Computed values

Cd7S3Se2Te2 (Imm2, orthorhombic), +1% biaxial strain parallel to (010) / SevenNet-l3i5 (machine-learned potential) / atomic volume 30.2 Å³/atom
CuPt-ordered In0.5Ga0.5As / DFT-PBEsol / atomic volume 25.5 Å³/atom
intermetallic MgZrBi2 (R-3m, rhombohedral), uniaxial strain ∥ [0001]: -1% / DFT-PBEsol / atomic volume 26.8 Å³/atom
YAlO3 (R-3), at 4 GPa / PET-OMat-S (machine-learned potential) / atomic volume 11.3 Å³/atom; vs experiment: YAlO3 (P63/mmc) at ambient pressure: volume = 12.34 Å³/atom (diffraction)
Pb2ZrTiO6 (lead zirconium titanium oxide) (I4mm, tetragonal) / DFT (LDA) / atomic volume 12.9 Å³/atom
ordered W0.5Mo0.5O3 (P4/mmm, tetragonal), under an applied pressure of 2.5 GPa / PET-OMat-S (machine-learned potential) / atomic volume 14.0 Å³/atom
TiZrGeSi3 (C2, monoclinic), -1% biaxial strain parallel to (001) / DFT (LDA) / atomic volume 14.9 Å³/atom
Ag2TeO3 (C2/m, monoclinic), uniaxial strain ∥ [100]: -2% / DFT-PBEsol / atomic volume 18.2 Å³/atom; vs experiment: unstrained Ag2TeO3 (P21/c): volume = 15.13 Å³/atom (diffraction)